First-principles data

Mo2Ta2TiSe10 in P3m1 by rev-vdW-DF2 -> DOS near E<sub>F</sub> (about ±0.4 eV) 0.488 states/eV per atom
orthorhombic ZrVSiGe in Pmm2 by DFT-PBEsol -> volume per atom 16 Å³ per atom
tetragonal ordered Mg<sub>0.5</sub>Zn<sub>0.5</sub>O in P-4m2 by SevenNet-0 (machine-learned potential) (remark: without LO-TO splitting) -> highest optical phonon frequency at Γ 514 cm^-1
trigonal Pt-Cu-Sn compound PtCuSn<sub>2</sub> in P-3m1, +1% biaxial strain in the (0001) plane by WC -> volume per atom 20 Å³ per atom
CdSnGe2O7 in C2 by DFT (r2SCAN) -> volume per atom 13 Å³ per atom
rhombohedral ordered In<sub>0.4</sub>Al<sub>0.6</sub>P<sub>0.8</sub>As<sub>0.2</sub> in R3m by PET-MAD-S 1.6 (machine-learned potential) (remark: without LO-TO splitting) -> highest optical phonon frequency at Γ 467 cm^-1
trigonal In<sub>2</sub>NP in P3m1 by PET-MAD-S 1.6+D3(BJ) (machine-learned potential) -> heat of formation -0.1 eV per atom
orthorhombic Cu-Co-Pt-Ni compound CuCoPtNi in Pmmm, -0.75% biaxial strain in the (100) plane by EAM (force field) -> elastic strain energy 0.682 meV/atom, ⟨σ<sub>∥</sub>⟩ (tension positive) -1.271 GPa
orthorhombic ordered Ta<sub>0.5</sub>Nb<sub>0.5</sub>P in Imm2, +1% uniaxial strain along [100], other dimensions held by DFT (r2SCAN) -> elastic strain energy 1.625 meV/atom, σ (uniaxial, tension positive) 3.300 GPa
orthorhombic ZrS<sub>2</sub> (zirconium disulfide) in Pca2<sub>1</sub>, -1.5% uniaxial strain along [100] by HSE06@PBE -> calculated VBM–CBM gap 1.9 eV; vs lab value: unstrained ZrS2 (phase not stated): band gap = 1.7 eV (bulk)
hexagonal ordered W<sub>0.5</sub>Mo<sub>0.5</sub>STe in P-6m2, at 6 GPa by MACE-MPA-0+D3(BJ) (machine-learned potential) -> lowest optical phonon frequency at Γ (imaginary shown as negative) 32.53 cm^-1
rhombohedral hafnium carbide Hf<sub>8</sub>C<sub>5</sub> in R-3m, -1% biaxial strain in the (0001) plane by DFT-PBEsol -> volume per atom 15 Å³ per atom
tetragonal ordered Hf<sub>0.5</sub>Ti<sub>0.5</sub>O<sub>2</sub> in P-4m2, on the lattice of HfSnO4 by GW (G0W0 from PBE) -> calculated VBM–CBM gap 3.6 eV; vs lab value: Hf0.5Ti0.5O2 (orthorhombic, Pbcn): optical gap = 3.42 eV (nanostructure, nanocrystalline sputtered film, allowed indirect transition, optical transmission)
BaSrHf2O6 in P4/mmm, +1% biaxial strain in the (001) plane by DFT-PBEsol -> calculated VBM–CBM gap 3.6 eV
B2 nickel monoaluminide by DFT-PBEsol -> volume per atom 12 Å³ per atom; vs lab value: volume = 11.96 Å³/atom (diffraction)
tetragonal rubidium copper vanadium nitride RbCuVN<sub>2</sub> in P-4m2, on the lattice of KCuVN2 by DFT-PBEsol -> mean nearest-neighbour (NN) spacing 2.125 Å, mean Rb-site bond distance (CN = 6) 2.872 Å
cubic ordered Sn<sub>0.375</sub>Si<sub>0.125</sub>Ge<sub>0.5</sub> in P-43m, +1.2% biaxial strain in the (001) plane by GFN1-xTB (tight binding) -> volume per atom 27 Å³ per atom
TiWNS in P-6m2 by PET-OMat-S (machine-learned potential) -> C<sub>44</sub> 66.80 GPa
NaCuO in I4/mmm, -2.4% biaxial strain in the (001) plane by DFT-PBE (remark: doubtful) -> ⟨σ<sub>∥</sub>⟩ (tension positive) -3.131 GPa
trigonal zirconium niobium aluminum nitride ZrNb<sub>4</sub>AlN<sub>6</sub> in P3m1 by PET-OMat-S (machine-learned potential) -> lowest optical phonon frequency at Γ (imaginary shown as negative) 79.59 cm^-1
Al5P4As in I-4 by DFT-PBE (remark: doubtful: it includes the strain energy of another functional's geometry) -> heat of formation -0.6 eV per atom
In3Ag5O4 in Pm by SevenNet-0 (machine-learned potential) -> heat of formation -0.5 eV per atom
tetragonal sodium nickel cobalt arsenide Na<sub>2</sub>NiCoAs<sub>2</sub> in P-4m2 by DFT-PBE -> volume per atom 18 Å³ per atom
niobium molybdenum sulfide NbMoS<sub>4</sub>, atomically thin sheet, on the lattice of NbMoSe4 by RPBE -> vacuum work function 6.1 eV